DFT (PBEsol) run on trigonal TaC (space group P3m1), at 6 GPa finished: volume = 13.4 Å3/atom; vs measured: TaC (Fm-3m) at ambient pressure: volume = 11.04 Å³/atom (diffraction)